Computed values

[PBE] Pt2S7SeSn2 (Cm, No. 8), under uniaxial strain of -3% in the [010] direction: electron band mass = 0.44 m0
[PET-MAD-S 1.6 (machine-learned potential)] C6Mo3Ta2Zr (P2/m, No. 10): average volume per atom = 11.0 Å3/atom
[PBE] LaPb2Ru3 (P6/mmm, No. 191): unit-cell edge length a = 5.886 Å, unit-cell parameter c = 4.297 Å, density = 11.03 g/cm3, mean NN distance = 2.849 Å
[PET-OMAD-S (machine-learned potential)] Ba2S6TiZr (P-3m1, No. 164): enthalpy of formation = -1.78 eV per atom
[SevenNet-0 (machine-learned potential)] Co2TaTi (Pmm2, No. 25): softest optical mode frequency at q = 0 (negative if unstable) = 42.94 cm-1
[PET-OMAD-S (machine-learned potential)] ordered Ge0.75Si0.25 (C2/m, No. 12), biaxially strained by +1.6% in the (100) plane: softest optical mode frequency at q = 0 (negative if unstable) = 83.61 cm-1
[PBE] L12 LaTl3 (Pm-3m, No. 221): Drude ħω_p (rms average over x, y and z) = 5.391 eV, orientation-averaged ρλ product = 13.34 10⁻¹⁶ Ω m²
[vdW-DF-cx] CuLiSb6Zr4 (I-42m, No. 121), under uniaxial strain of -1% in the [110] direction: electronic DOS in a window of about ±0.4 eV centered on the Fermi energy = 0.553 states/eV per atom, uniaxial normal stress (compression negative) = -0.721 GPa
[TPSS] FPSrZn (P4/nmm, No. 129): electron band mass = 0.25 m0
[PBEsol+D3(BJ)-ATM] GeO4Zr (I-4m2, No. 119), biaxially strained by +3% in the (110) plane: average volume per atom = 12.6 Å3/atom [lab value: unstrained GeO4Zr (I41/a): volume = 10.41 Å³/atom (diffraction)]
[r²SCAN] O4SiTi (P2, No. 3), biaxially strained by -1.5% in the (001) plane (remark: doubtful): electron band mass = 5.73 m0
[PBEsol] Re (P63/mmc, No. 194): average volume per atom = 14.5 Å3/atom
[RPBE] Fe2CoPd (P4/mmm), +1.6% uniaxial strain along [100]: net spin moment = 2.00 μB/atom
[PBEsol] AlGa6InN8 (Pm, No. 6), biaxially strained by +1% in the (010) plane: distance from indium to the furthest atom in its first coordination sphere = 2.146 Å, lattice strain Δd/d0 of the (010) planes = -0.636 %
[PBE] B2C5Mn2Nd5 (Cmmm, No. 65): average volume per atom = 15.9 Å3/atom
[PBEsol] CNTi3 (R-3, No. 148): enthalpy of formation = -1.20 eV per atom
[GFN1-xTB (tight binding)] Si5C4Sn (R3m): electronic DOS in a window of about ±0.2 eV centered on the Fermi energy = 0.313 states/eV per atom
[SevenNet-l3i5 (machine-learned potential)] Cu4O8SiSn (F-43m, No. 216): C11 = -21.51 GPa, C12 = 243.4 GPa, C44 = 40.40 GPa
[GW (G0W0@PBE)] GeHfO8Si2 (Pm, No. 6), biaxially strained by +3% in the (010) plane: calculated lowest direct band-gap energy E_dir = 3.735 eV
[PBEsol] Hf2OS3 (P21, No. 4), biaxially strained by -2.4% in the (100) plane: calculated lowest direct band-gap energy E_dir = 1.572 eV
[PBE+D3(BJ)] Hf2S8TiZr (P2/m, No. 10) (remark: without LO-TO splitting): highest-frequency Γ mode without LO–TO splitting = 338 cm-1
[r²SCAN] HfSSe, freestanding sheet, biaxially strained in plane by +1% (remark: doubtful): EA = 4.86 eV
[PBE+U] Li2O19Ti7V2 (C2/m, No. 12): enthalpy of formation = -3.19 eV per atom
[PBE+U] GdIn4Pd (P21/m, No. 11): largest atomic spin magnetic moment = 6.950 Bohr magnetons
[r²SCAN] KLaHf2O6 (Fm-3m), at 12 GPa: calculated band gap = 3.46 eV
[r²SCAN] HfPtSe3Te, freestanding sheet, biaxially strained in plane by +1.6% (remark: doubtful): ionization potential = 4.78 eV
[LDA] Al3AsP2 (P3m1, No. 156), under uniaxial strain of -0.75% in the [0001] direction: calculated band gap = 1.29 eV
[PBE] HfO6SnSr2 (P4/m, No. 83), pressurized to 12 GPa: calculated band gap = 4.20 eV
[PET-OMat-S (machine-learned potential)] MgLaHg2 (Fm-3m): average volume per atom = 25.7 Å3/atom
[PBEsol] AsTa (I41md, No. 109), biaxially strained by -1% in the (001) plane: softest optical mode frequency at q = 0 (negative if unstable) = 124.7 cm-1
[TASK] ordered Na0.5Li0.5S (P3m1, No. 156), biaxially strained by +1% in the (0001) plane (remark: doubtful): reciprocal of the direction-averaged inverse hole effective mass = 1.389 m0
[revPBE] Hg2O (Pn-3m): calculated band gap = 0.00 eV